barium zinc silicide (BaZn2Si) [R-3m, no. 166] | DFT-HSE06 | density of states N(E) averaged over approximately E_F ± 0.2 eV 0.518 states/eV per atom | ⟨v_F⟩ 5.502 10⁵ m/s | VRH shear modulus G 18.54 GPa | Young's modulus (Voigt–Reuss–Hill average) 48.59 GPa | elastic stiffness c11 81.89 GPa | elastic stiffness c12 35.55 GPa
Ta-Ni-Ga compound TaNi6Ga [P4/mmm, no. 123] | LAK | density of states N(E) averaged over approximately E_F ± 0.2 eV 0.262 states/eV per atom
tin telluride (SnTe3) [P4/mmm, no. 123] | AM05 (remark: doubtful: the k-mesh, or the interpolation on it, may be too coarse) | density of states N(E) averaged over approximately E_F ± 0.2 eV 0.483 states/eV per atom | ⟨v_F⟩ 10.01 10⁵ m/s
defect chalcopyrite magnesium gallium selenide | DFT-HSE06 | computed bandgap 3.0 eV [measured: band gap 2.96 eV (defect chalcopyrite-like, tetragonal, powder, 300 K, UV-Vis-NIR diffuse reflectance)]